* LiSrAs (space group No. 129): DFT-PBEsol elastic constant C33 56.22 GPa, elastic constant C44 32.21 GPa, Poisson's ratio (Hill average) 0.212, longitudinal speed of sound in a polycrystal 4.504 km/s, transverse speed of sound in a polycrystal 2.724 km/s, elastic Debye temperature 315.6 K
* Ba₃SSe₂ (space group No. 71): PBEsol+D3(BJ) formation energy -2.31 eV per atom
* Ni₂Sn (space group No. 59): LDA (VWN) density of states within about 0.2 eV of the Fermi level 0.466 states/eV per atom
* gamma-indium monoselenide, at p = 6 GPa: HSE06+D3(BJ) computed smallest direct gap 1.438 eV; vs experiment: InSe (rhombohedral, R3m) at ambient pressure: smallest direct gap 1.35 eV
* Al₃PAs₂ (space group No. 156), +0.8% (0001) biaxial strain: DFT (r2SCAN) strain normal to the (0001) plane -0.390 %
* beta-silver aluminum oxide, [001] axis strained uniaxially by +4.5%: DFT-PBEsol volume 12.7 Å³ per atom; vs experiment: unstrained AgAlO2 (Pna21): volume 12.73 Å³/atom (diffraction)
* Ti2FeIr2NiAl2 (space group P-4m2): MACE-MPA-0 (machine-learned potential) bulk modulus 201 GPa
* Ga₅AlP₄Sb₂ (space group No. 25), +0.75% (001) biaxial strain: MACE-MPA-0 (machine-learned potential) energy relative to the unstrained cell 0.781 meV/atom, mean in-plane stress, positive in tension 0.708 GPa
* Ti₃Mo₂Pt (space group No. 123), at p = 2 GPa: HISS computed band gap 0.00 eV
* WNiSi₂ (space group No. 8): hybrid DFT (HSE06) computed band gap 0.00 eV
* SrZnOTe (space group No. 186): DFT (r2SCAN) formation energy -1.83 eV per atom
* AuGeBi (space group No. 156): DFT-PBEsol formation energy 0.04 eV per atom
* SrAgBi (space group P-6m2): hybrid DFT (HSE06) lowest optical phonon at the zone centre (negative if imaginary) 37.89 cm⁻¹
* cubic indium(III) nitride, -0.8% (001) biaxial strain: DFT (r2SCAN) density 6.865 g/cm³, mean distance to the nearest neighbour 2.163 Å, shortest distance from N to its first shell of neighbours 2.163 Å, longest distance from N to its first shell of neighbours 2.163 Å, strain normal to the (001) plane 1.070 %; vs experiment: unstrained InN (cubic, F-43m): density 6.97 g/cm³ (X-ray)
* C₅H₃ClN₂O₂ (space group No. 1), at p = 2 GPa: optB88-vdW volume 10.0 Å³ per atom; vs experiment: C5H3ClN2O2 (P1) at ambient pressure: volume 11.50 Å³/atom (100 K, diffraction)
* KBaSeI (space group No. 123): rMS-RPBEl electron effective mass 0.51 electron masses